Computed values

DFT-PBEsol predicts that EuCuAs (No. 109) has an electronic DOS in a window of about ±0.2 eV centered on the Fermi energy of 1.745 states/eV per atom, a spin polarization around the Fermi energy of 98.02 % and a largest atomic spin magnetic moment of 6.528 μB. In the lab, EuCuAs (hexagonal BeZrSi-type, P63/mmc) shows an ordered moment of 6.95 μB (for Eu, 1.5 K, powder neutron diffraction).
optPBE-vdW predicts that YHfTi2N4 (No. 10) has an electronic DOS in a window of about ±0.2 eV centered on the Fermi energy of 0.398 states/eV per atom.
DFT-PBEsol predicts that V3Zn (No. 221) (spins ferromagnetic) has a V/N of 13.1 Å³/atom.
DFT-r2SCAN gives FePd8Cu2 (No. 12) (+2% biaxial strain in the (001) plane, other dimensions held) a net magnetization of 0.51 Bohr magnetons per atom.
DFT-r2SCAN gives La6HfSc2 (No. 12) an electronic DOS in a window of about ±0.4 eV centered on the Fermi energy of 1.245 states/eV per atom.
DFT-PBE predicts that Lu3Ni2Cd2Ga4 (Pmmn) has a length of lattice vector a of 5.669 Å, a unit-cell edge length b of 9.004 Å and a unit-cell edge length c of 8.123 Å.
DFT-r2SCAN predicts that Sc5Ag4Cd (No. 123) has a V/N of 20.4 Å³/atom.
MS0 predicts that Mn2Hg5Ga (No. 55) (remark: not the ground state; doubtful: it includes the strain energy of another functional's geometry) has a formation energy of 0.05 eV atom⁻¹.